HISS predicts that silver aluminum sulfide (AgAl2S4) (space group P-42m) (biaxial ε∥ = +0.5%, (001) plane) has a V/N of 22 Å3/atom.
r²SCAN gives palladium gold antimonide (PdAuSb2) (space group P-3m1) (under 4 GPa pressure) a V/N of 21 Å3/atom.
r²SCAN gives Ag4Be2SiGeSe8 (space group Amm2) a V/N of 23 Å3/atom.
PBEsol gives Sr4Al6O12S (space group I-43m) a V/N of 17 Å3/atom.
rVV10 gives C18H16S2 (space group P21/c) a V/N of 10 Å3/atom. Experiment gives it a volume of 10.58 Å³/atom (300 K, diffraction).
HSE06 predicts that rubidium copper tungsten oxide (RbCuWO4) (space group I-4) (biaxial ε∥ = +3%, (001) plane) has a V/N of 20 Å3/atom.
r²SCAN gives copper mercury thallium telluride (CuHgTlTe3) (space group Cm) a V/N of 33 Å3/atom.
MACE-MPA-0 (machine-learned potential) predicts that Pt3Cu7 (space group Amm2) has a V/N of 13 Å3/atom.
MS1 predicts that U3O8 (uranium(V,VI) oxide) (space group Cmmm) has a V/N of 15 Å3/atom. In experiments on U3O8 (C222), the volume is 15.08 Å³/atom (diffraction).
SevenNet-0 (machine-learned potential) gives In4SeS (space group R-3m) (remark: doubtful: it relaxed to a cell whose proportions differ from the given one's by over 8%) a V/N of 28 Å3/atom.
rev-vdW-DF2 gives Zr3S3Se2Te (space group Cm) (-3% biaxial strain in the (001) plane) a V/N of 24 Å3/atom.
r²SCAN gives Y2NiZn3 (space group Pmm2) a V/N of 19 Å3/atom.
GFN1-xTB (tight binding) gives Pt2W2S6TeSe (space group Cm) a V/N of 19 Å3/atom.
HSE06+D3 predicts that C8H10 (space group Pbca) (biaxial ε∥ = -4.5%, (100) plane) (remark: doubtful: two programs disagree under rVV10) has a V/N of 9 Å3/atom. In experiments on unstrained C8H10 (Pbca), the volume is 9.77 Å³/atom (150 K, diffraction).
r²SCAN predicts that barium tin oxide (Ba3Sn2O7) (space group Cmmm) has a V/N of 16 Å3/atom.
PBEsol gives ZnTe (space group P6422) (-3.6% biaxial strain in the (11-20) plane) a V/N of 24 Å3/atom. As measured, unstrained ZnTe (F-43m) has a volume of 28.22 Å³/atom (diffraction).